DFT results

Calculations on Au7Cu in C2/m (+3% biaxial strain in the (100) plane, other dimensions held) with MACE-MPA-0 (machine-learned potential) yield a strain-induced change in total energy of 24.11 meV atom⁻¹ and a mean in-plane stress σ$_{∥}$ (positive = tensile) of 6.672 GPa.

With PET-OMAD-S (machine-learned potential), we obtain for Hg4SSe3 in P3m1 (+2.4% biaxial strain in the (0001) plane) a strain-induced change in total energy of 8.179 meV atom⁻¹ and a mean in-plane stress σ$_{∥}$ (positive = tensile) of 1.914 GPa.

Calculations on orthorhombic ordered Mg$_{0.5}$Cd$_{0.5}$S$_{0.25}$Se$_{0.25}$Te$_{0.5}$ in Pmm2 with r²SCAN yield a maximum distance from Mg to its first-shell neighbors of 2.774 Å.

Calculations on rhombohedral NiRuGe$_{4}$ in R$\bar{3}$m with LDA yield a density of electronic states g(E) within roughly 0.2 eV on either side of the Fermi level of 0.497 states/eV per atom.

Calculations on orthorhombic SnTiPb$_{2}$O$_{6}$ in Amm2 with MACE-MPA-0 (machine-learned potential) yield an E$_{form}$ of -2.0 eV/atom.

Calculations on BaH2Cu3V2O10 in C2/m (+2% biaxial strain in the (010) plane) with GGA-PBE yield a density of electronic states g(E) within roughly 0.4 eV on either side of the Fermi level of 0.406 states/eV per atom, a strain-induced change in total energy of 4.268 meV atom⁻¹ and a mean in-plane stress σ$_{∥}$ (positive = tensile) of 2.506 GPa.

Calculations on Cu3Au-type MnPt$_{3}$ with GGA-PBEsol yield a density of electronic states g(E) within roughly 0.2 eV on either side of the Fermi level of 0.812 states/eV per atom, a spin polarization ratio near the Fermi energy of 21.75 % and a highest spin moment of any atom of 3.890 μB. As measured, it has an ordered moment of 3.6 μB (Cu3Au type, for Mn, 77 K, atomically ordered).

Calculations on monoclinic ZnTl$_{2}$I$_{4}$ in P2$_{1}$ with GGA-PBE yield an average volume per atom of 43 Å³/atom. Measurements on ZnTl2I4 (P21) find a volume of 38.66 Å³/atom (diffraction).